1. Au3Ag2In2Sn3 in #6, at 1.5 GPa: optB88-vdW density of states within about 0.2 eV of the Fermi level 0.378 states/eV per atom
2. ordered ZrS0.5Se1.5 in #164: GFN1-xTB (tight binding) (remark: doubtful: it relaxed to a cell whose proportions differ from the given one's by over 8%) volume 23.1 Å³ per atom
3. tetragonal PbTiO3 in P4mm, -3.6% biaxial strain in the (110) plane, other dimensions held: GGA-PBE hole mass (harmonic mean over directions) 0.498 m_e, energy relative to the unstrained cell 23.71 meV/atom, mean in-plane stress, positive in tension -8.089 GPa
4. diamond cubic Si: MACE-MPA-0 (machine-learned potential) Vickers hardness (empirical estimate) 7.427 GPa, longitudinal speed of sound in a polycrystal 8.158 km/s, transverse speed of sound in a polycrystal 4.642 km/s, elastic Debye temperature 561.9 K; vs experiment: Knoop hardness 1150 kgf/mm², or 11.28 GPa (cubic, 298 K), longitudinal speed of sound 9.05 km/s, transverse speed of sound 5.35 km/s (298 K, isotropic average from elastic moduli), Debye temperature 645 K (single crystal, 280 K)
5. Bi7Br3 in #12: GGA-PBEsol density of states at the Fermi level 0.497 states/eV per atom
6. HfN in #194: PET-MAD-S 1.6 (machine-learned potential) (remark: without LO-TO splitting) highest zone-center phonon 631 cm⁻¹
7. ordered Sn0.2Si0.3Ge0.5 in #119, biaxial ε∥ = +1.2%, (001) plane: rSCAN volume 24.5 Å³ per atom
8. Fe4Co3Ni in #25: GGA-PBEsol lattice constant a 2.475 Å, lattice constant b 8.221 Å, lattice constant c 4.250 Å, density 8.813 g/cm³, mean distance to the nearest neighbour 2.448 Å, shortest distance from Ni to its first shell of neighbours 2.432 Å
9. Pd3In in #221: GGA-PBE (remark: doubtful: it includes the strain energy of another functional's geometry) formation energy -0.39 eV per atom; vs experiment: Pd3In (I4/mmm): formation enthalpy -212.6 kJ/mol (powder, 320 K, liquid-tin solution calorimetry)
10. PtCuGa2 in P4/mmm: GGA-PBEsol volume 14.2 Å³ per atom
11. SiGe in Pm, +1.6% uniaxial strain along [010]: GGA-PBE energy relative to the unstrained cell 2.342 meV/atom, uniaxial stress, positive in tension 2.180 GPa
12. WC-type NbN in P-6m2, +1% biaxial strain in the (0001) plane: PET-MAD-S 1.6 (machine-learned potential) energy relative to the unstrained cell 3.979 meV/atom, mean in-plane stress, positive in tension 5.806 GPa
13. WP in #187: GGA-PBEsol volume 14.2 Å³ per atom; vs experiment: WP (Pnma): volume 14.39 Å³/atom (diffraction)
14. hcp Ir: GFN1-xTB (tight binding) volume 15.4 Å³ per atom; vs experiment: Ir (Fm-3m): volume 14.15 Å³/atom (diffraction)
15. CdHgBr2I2 in #115, [110] axis strained uniaxially by -1%: optB88-vdW calculated band gap 1.11 eV
16. phenacite-type Ge3N4: HSE06@PBE calculated smallest direct gap 3.261 eV